SnS2, sheet, two layers, parallel, S over S; LDA; electron affinity: 5.61 eV
Zn₂SSe (P4̄m2); SevenNet-l3i5 (machine-learned potential); ΔE_f: -0.76 eV per atom
Au₂CuIn (Pmmm); PBE; volume: 17.5 Å³/atom
HfTaNbC3 (P3m1); PBEsol; lattice parameter along the a axis: 3.181 Å; c-axis length: 7.778 Å; theoretical density: 11.90 g cm⁻³; mean distance to the closest neighbouring atom: 2.235 Å; mean separation ⟨d⟩ between hafnium and its 6 closest neighbors: 2.279 Å
Ag (metallic silver) (Fm3̄m); PBEsol; theoretical density: 10.78 g cm⁻³; mean distance to the closest neighbouring atom: 2.864 Å; lattice parameter along the a axis: 4.051 Å; mean separation ⟨d⟩ between silver and its 12 closest neighbors: 2.864 Å; vs experiment: density = 10.492 g/cm³ (293 K, annealed), a = 4.086 Å (fcc, 298 K)
MoSeTe (P6̄m2); MACE-MPA-0+D3(BJ) (machine-learned potential); elastic stiffness c44: 12.08 GPa; highest zone-center phonon frequency of the computed cell: 315.5 cm-1; Hill-averaged Poisson ratio: 0.269
Co2Ni2Si3Ge (P1), 2 + 2 superlattice; SevenNet-l3i5 (machine-learned potential) (remark: doubtful: it relaxed to a cell whose proportions differ from the given one's by over 8%); volume: 12.4 Å³/atom
Fe2CoPt3Ni2 (Pmm2); PBEsol; magnetization M: 1.31 μ_B/atom
Sn₄SSeTe₂ (Pm); rev-vdW-DF2; volume: 29.2 Å³/atom
SnPbCSi (Pm), 2 + 2 superlattice; PBEsol; ΔE_f: 0.88 eV per atom
Ge₂SSe (Pmc2₁); rVV10; volume: 23.7 Å³/atom
FeCoPd (P3m1); PBE (remark: doubtful: it includes the strain energy of another functional's geometry); ΔE_f: 0.09 eV per atom
body-centered cubic molybdenum; r²SCAN; volume: 15.7 Å³/atom; vs experiment: volume = 15.59 Å³/atom (diffraction)
CsKSn₂P₂ (P3m1), 2 + 2 superlattice; PBEsol; ΔE_f: -0.36 eV per atom
In₂Al₄As₄BiP (P3m1), 1 + 1 superlattice; LAK (remark: doubtful: it includes the strain energy of another functional's geometry); ΔE_f: -0.38 eV per atom
Cu₂AlInO₄ (P3m1), 2 + 2 superlattice; PBE; largest single-site spin moment (m_max): 0.212 μ_B
Mo2TeSSe2 (R3m), 1 + 1 superlattice; LAK (remark: doubtful: it includes the strain energy of another functional's geometry); ΔE_f: -0.54 eV per atom
BiSbSe₃, two-dimensional (2D) nanosheet, two layers, turned 180°, Se over a deeper Se; vdW-DF-C09 (remark: doubtful); ionization potential: 5.41 eV
wurtzite AlAs (P63mc); SevenNet-0+D3(BJ) (machine-learned potential); volume: 22.8 Å³/atom; vs experiment: AlAs (F-43m): volume = 22.67 Å³/atom (diffraction)
FeNiB2 (Amm2); PW91; calculated energy band gap: 0.00 eV
NbS₂ (niobium(IV) sulfide), two-dimensional (2D) nanosheet; r2SCAN+rVV10; electronic density of states near the Fermi level (within about 0.2 eV): 0.877 states/eV per atom
InGaSeTe, sheet; HSEsol; calculated energy band gap: 2.43 eV
Al₂AsSb (R3m); LDA; calculated energy band gap: 0.43 eV
Ga₃AlP₂Sb₂ (Cm); PET-OMat-S (machine-learned potential); G_Hill: 35.65 GPa; Hill-averaged Young's modulus: 88.33 GPa; Hill-averaged Poisson ratio: 0.239; empirically estimated Vickers hardness: 5.383 GPa; polycrystalline longitudinal sound velocity: 4.829 km s⁻¹; speed of sound (shear waves, polycrystal): 2.828 km s⁻¹